Calculated properties

Within PET-OMat-S (machine-learned potential), Pd5Hf (F-43m, cubic) (remark: without LO-TO splitting) is found to have a highest phonon wavenumber at q = 0 (without LO–TO splitting) of 337 cm-1.

GaAl3As4 (Amm2) (+2.4% biaxial strain in the (100) plane, other dimensions held) was studied in GFN1-xTB (tight binding) (remark: without LO-TO splitting), where its highest phonon wavenumber at q = 0 (without LO–TO splitting) equals 323 cm-1.

Ca3SiSe (Imma, orthorhombic) (ε_biax = -2% in the (001) plane) was studied in r²SCAN (remark: without LO-TO splitting), where its highest phonon wavenumber at q = 0 (without LO–TO splitting) equals 294 cm-1.

Within PBE+D3, GaBAs2 (R3m) (+2% biaxial strain in the (10-10) plane) (remark: without LO-TO splitting) is found to have a highest phonon wavenumber at q = 0 (without LO–TO splitting) of 605 cm-1.

ordered Sc0.5Al0.5N (P4/mmm, tetragonal) (ε_biax = +3% in the (100) plane) was studied in PW91 (remark: without LO-TO splitting), where its highest phonon wavenumber at q = 0 (without LO–TO splitting) equals 559 cm-1.

Within optB88-vdW, 2H-WS2 (remark: without LO-TO splitting) is found to have a highest phonon wavenumber at q = 0 (without LO–TO splitting) of 425 cm-1. In the lab, it shows a highest zone-centre phonon of 438 cm⁻¹ (at 300 K, by infrared reflectance, on a pressed pellet).

Within PBEsol, SnSrCs2Cl6 (P4/mmm, tetragonal) (remark: without LO-TO splitting) is found to have a highest phonon wavenumber at q = 0 (without LO–TO splitting) of 254 cm-1.

C40 CrSi2 (at 3 GPa) was studied in optB88-vdW (remark: without LO-TO splitting), where its highest phonon wavenumber at q = 0 (without LO–TO splitting) equals 463 cm-1. Experiment gives CrSi2 (P6222) a highest zone-centre phonon of 456 cm⁻¹ (the highest Raman-active mode, at 295 K, by Raman spectroscopy, on a single crystal).